DFT-PBEsol run on rhombohedral Ca2HfBiO6 in R3 finished: lattice constant a = 5.719 Å, lattice constant c = 14.66 Å, density = 6.762 g/cm³, mean distance to the nearest neighbour = 2.136 Å
DFT-PBEsol run on cubic RuPdSb in F-43m finished: bulk modulus = 167 GPa
evGW@r2SCAN run on tetragonal CaTiO3, +0.8% uniaxial strain along [100] finished: calculated smallest direct gap = 4.970 eV [observed: unstrained CaTiO3 (orthorhombic perovskite, Pnma): smallest direct gap 3.5 eV (Gamma-Gamma, approximate)]
PBEsol+DMFT run on trigonal Ti6PdSn in P3 finished: largest lasting moment of a d shell in the paramagnet = 0.208 μB, largest instantaneous moment of a d shell = 1.679 μB, mass enhancement of the quasiparticles = 1.230
r2SCAN+rVV10 run on MoO3-II in P21/m, -1% biaxial strain in the (001) plane finished: onset of strong absorption (10 per μm) = 3.354 eV, reflectance at 589 nm = 20.71 %, refractive index at 589 nm = 2.670, extinction coefficient at 589 nm = 0.000, refractive index at 193 nm = 1.610, extinction coefficient at 193 nm = 1.355 [observed: unstrained MoO3 (Pnma): refractive index 2.3]
SCAN0 run on SnSi5 in P2/c, on the lattice of GeSi5 finished: calculated band gap = 1.4 eV
rVV10 run on monoclinic C2H4N2Se2 in P2_1/c, on the lattice of C2H4N2S2 finished: mean electron mass = 1.09 electron masses
DFT (LDA) run on LaNiO2 in P4/mmm, +2.4% uniaxial strain along [001], other dimensions held finished: density of states within about 0.2 eV of the Fermi level = 0.327 states/eV per atom, mean Fermi velocity = 4.694 10⁵ m/s, spin polarisation near the Fermi level = -9.98 %, largest spin moment on one atom = 0.120 μB
DD-r2SCANH run on triclinic C48H20Cl4 in P-1 finished: calculated smallest direct gap = 3.511 eV
DFT-PBEsol run on RhGe in Pnma finished: volume = 15 Å³ per atom [observed: volume 15.01 Å³/atom (diffraction)]
DFT-r2SCAN run on hexagonal YAu3B2 in P6/mmm finished: bulk modulus = 157 GPa
DFT-PBEsol run on Hf2IrAl5 in C2/m (remark: without LO-TO splitting) finished: top optical phonon = 379 cm⁻¹